Computed values

At the rev-vdW-DF2 level, P substituting for Se in WSSe (P-3m1) (1 in 8) shows a calculated largest gap near EF of 0.680 eV and a calculated energy gap between occupied and unoccupied states of 0.000 eV. In experiments on WSSe (P3m1), the optical gap is 1.9 eV (film, 1 layer, 0 K, photoluminescence). According to revPBE+D3(BJ), a two-dimensional crystal of 4H-tin disulfide (P6₃mc) (2-layer) has a calculated minimum direct band gap of 1.631 eV. Measurements on bulk SnS2 (P-3m1) find a smallest direct gap of 2.88 eV (optical measurement). According to r²SCAN, CsCl-type cobalt aluminide (remark: doubtful) has an average DOS within approximately ±0.4 eV of the Fermi level of 0.372 states/eV per atom. According to GGA-PBEsol, Ta substituting for Zr (site 1 of 2) in HfZr3O8 (I-42m) (1 in 12) has a substitutional energy of 3.4 eV. At the GGA-PBEsol level, the (110) face of Ru-Rh-Al compound RuRhAl₂ (P4/mmm) (4.2-Å-thick slab) shows a WF of 4.9 eV. According to GGA-PBEsol, silver aluminum gallium telluride (Ag₂AlGaTe₄) (I4̄) has a calculated band gap of 0.6 eV. According to GGA-PBE, the (110) face of Ti-Zn-Sn compound Ti₂ZnSn (Pmmm) (9.5-Å-thick slab) has an average DOS within approximately ±0.2 eV of the Fermi level of 1.113 states/eV per atom. At the PBE0@PBE level, a neutral S vacancy (V_S) in SrCaSTe (R3m) (simulation box of 28 atoms) shows a calculated energy gap between occupied and unoccupied states of 1.414 eV. At the GGA-PBE level, a two-dimensional crystal of TiSbSe₂Te₂ (Pm) (1-layer slab) shows an average DOS within approximately ±0.2 eV of the Fermi level of 0.350 states/eV per atom. According to GGA-PBEsol, cesium lead bromide (I4/mcm) has a lattice parameter along the a axis of 8.115 Å, a c-axis length of 11.91 Å, a ρ of 4.910 g cm⁻³, an average distance from each atom to its closest neighbor of 3.106 Å and a minimum atomic pair distance r_min of 2.965 Å. Experiment gives CsPbBr3 (orthorhombic, Pnma) a density of 4.87 g/cm³ (300 K). According to r²SCAN, a Cd-for-In substitution (Cd_In) (site 2 of 2) in indium gallium aluminum antimonide (In₂Ga₃AlSb₆) (P3m1) (1-in-6 replacement) (remark: doubtful: two programs disagree under PBEsol) has a c-axis length of 22.07 Å. According to PET-MAD-S 1.6 (machine-learned potential), the (111) surface of NiSi2 (Fm-3m) (12.4 Å film) has a γ_surf of 1.3 J/m². According to GGA-PBEsol, hafnium zirconium titanium oxide (HfZrTi₂O₈) (P1) has an average distance from each atom to its closest neighbor of 1.913 Å and a mean Zr–neighbor distance (7 nearest neighbors) of 2.139 Å. According to PET-OMat-S (machine-learned potential), RuCuAl4 (I422) has a mean atomic volume of 16 A^3/atom. According to GGA-PBE, the (112̄0) face of nickel tin antimonide (NiSnSb₂) (R3m) (4.2-Å-thick slab) has an average DOS within approximately ±0.2 eV of the Fermi level of 1.032 states/eV per atom. According to MACE-MPA-0 (machine-learned potential), Si3Ge5 (P-43m) has an aggregate shear-wave velocity VS of 3.208 km s⁻¹ and a Debye temperature from elastic constants of 378.7 K. At the r²SCAN level, the (010) surface of NiCuAl2 (Cm) (7.3 Å film) shows a WF of 4.3 eV. According to SevenNet-0+D3(BJ) (machine-learned potential), a two-dimensional crystal of gallium selenide (P6̄m2) (1-layer slab) has an energy of cleavage of 0.3 J/m². At the LDA level, a two-dimensional crystal of Bi₂InSbTe₆ (Cm) (1-layer slab) shows a hole effective mass (harmonic mean over directions) of 0.289 m₀. According to rev-vdW-DF2, a Cd-for-Zn substitution (Cd_Zn) in Mg-Cu-Zn compound Mg₂Cu₃Zn (R3̄m) (1-in-4 replacement) (remark: doubtful) has an average DOS within approximately ±0.4 eV of the Fermi level of 0.388 states/eV per atom. At the GGA-PBE level, lithium magnesium manganese oxide (Li₂MgMn₃O₈) (R3̄m) shows a maximum local spin moment of 2.874 μB. Experimentally, Li2MgMn3O8 (cation-ordered cubic spinel, P4332) has an ordered moment of 3 μB (powder, for Mn, 1.8 K, SQUID magnetisation isotherm up to 7 T). According to GGA-PBE, titanium niobium nitride (Ti₄NbN₅) (I4/m) has a mean atomic volume of 10 A^3/atom. At the PBE+D3 level, a S-for-N substitution (S_N) (site 3 of 8) in SnGeSi₄N₈ (Pm) (1-in-16 replacement) (remark: doubtful: it includes the strain energy of another functional's geometry) shows a substitutional energy of 3.2 eV. According to HSE06@PBE, a (110)-oriented zinc-blende gallium arsenide surface (F4̄3m) (6.0-Å-thick slab) has a VBM depth below vacuum of 5.4 eV. Measurements on the (110) surface of GaAs (F-43m) find an ionisation energy of 5.5 eV (zinc blende, single crystal, (110) face, cleaved in UHV).